First-principles data

r2SCAN+rVV10 predicts that the (100) facet of SmN (Fm-3m) has a surface energy σ of 1.18 J/m².
DFT (PBE) predicts that CrSbS3 (Pnma) has a ΔEf of -0.50 eV/atom.
r2SCAN meta-GGA predicts that Sr3NiH2O3 (P4/mbm) has a ΔEf of -1.97 eV/atom.
r2SCAN meta-GGA gives NaVSe2 (R-3m) a ΔEf of -1.14 eV/atom.
r2SCAN meta-GGA gives U2O2Cl5 (Cmcm) an average volume per atom of 27.2 Å³ per atom.
r2SCAN+U gives Sr2CoTcO6 (C2/m) a total magnetic moment per atom of 0.00 μ_B/atom.
r2SCAN meta-GGA gives Ti3Ni3BeSi2 (P-62m) a density of 5.69 g/cm3, a decomposition energy (negative if stable) of 33 meV atom⁻¹, a cohesive energy of 5.26 eV/atom and a N(EF) of 0.73 per eV per atom.
r2SCAN+rVV10 predicts that Li2SO4·H2O (P21) has an average volume per atom of 9.9 Å³ per atom. Measurements on it find a volume of 10.33 Å³/atom (diffraction).
r2SCAN meta-GGA predicts that AgInTe2 (Ima2) has an average volume per atom of 34.2 Å³ per atom. In experiments on AgInTe2 (I-42d), the volume is 33.02 Å³/atom (diffraction).
r2SCAN meta-GGA gives Na2NpF6 (P321) a maximum magnetic moment on an individual atom of 2.58 μB, a Js of 0.00 T and a ferromagnetic stabilization energy relative to the lowest competing magnetic order of -1 meV per magnetic atom.
an optimally tuned hybrid predicts that Na2C2O4 (P-1) has a calculated band gap of 7.70 eV.
r2SCAN+U predicts that LiCoP3O9 (P21) has a density of 3.24 g/cm3 and a decomposition energy (negative if stable) of 5 meV atom⁻¹.
r2SCAN+U gives Li2MnV3O8 (R3) a ΔEf of -2.41 eV/atom.
r2SCAN meta-GGA gives Cu2CrSnSe4 (Pm) a ΔEf of -0.40 eV/atom.
r2SCAN+U predicts that MnFeI2F2 (I4122) has an average volume per atom of 22.8 Å³ per atom.
r2SCAN meta-GGA predicts that SrCaBiH (P4/nmm) has a total magnetic moment per atom of 0.00 μ_B/atom.